MnVNb (space group Imma) by PBE => mean density of states in a window of roughly ±0.2 eV centred on E_F 1.002 states/eV per atom, electron spin polarization in an energy window around E_F 26.05 %, maximum local spin moment 0.816 μ_B
SnSiO4 (space group P21/c), under 2 GPa by PBEsol => first-shell Sn bond distance (max.) 2.088 Å, (V − V_0)/V_0 -0.890 %
L12 PdNi3 (space group Pm-3m) by EAM (force field) (remark: without LO-TO splitting) => highest phonon wavenumber at q = 0 (without LO–TO splitting) 280 1/cm
ZrHfC2 (space group R-3m) by vdW-DF-cx => mean density of states in a window of roughly ±0.2 eV centred on E_F 0.147 states/eV per atom
PdPtGe2 (space group P21/m) by PET-OMat-S (machine-learned potential) (remark: without LO-TO splitting) => highest phonon wavenumber at q = 0 (without LO–TO splitting) 232 1/cm
NbSnS2Se2 (space group P3m1), under 8 GPa by LDA => calculated bandgap energy 0.0 eV
wurtzite GaN, (0001) in-plane biaxial strain of +1.5% by GW (G0W0 from PBE) => calculated smallest valence-to-conduction band gap at the same k-point 2.583 eV; vs observed: unstrained GaN (wurtzite, P63mc): band gap = 3.4 eV (optical)
PbGe2SiO8 (space group P3m1) by AM05 => direction-averaged hole mass m_h (harmonic mean) 2.752 m₀
In2NBr (space group R3m) by PBE+D3(BJ) => volume per atom 24 Å^3/atom
ZrSc2PbO6 (space group R32) by HSE03 => calculated smallest valence-to-conduction band gap at the same k-point 3.266 eV
ZnCdO2 (space group P3m1) by MACE-MPA-0+D3(BJ) (machine-learned potential) => volume per atom 14 Å^3/atom
NbLiNaO2 (space group P3m1) by PBE+D3(BJ) => mean density of states in a window of roughly ±0.2 eV centred on E_F 0.341 states/eV per atom